Ti4Ir2O (Fd-3m): calculated and measured properties

Band gap
- calculated, r2SCAN: 0.00 eV
- measured: 0 eV (metallic, no gap)

Debye temperature
- calculated, r2SCAN: 419 K
- measured: 372 K (eta-carbide type, ceramic, calorimetric, heat capacity)

Bulk modulus
- calculated, r2SCAN: 221 GPa
- measured: 251.8 GPa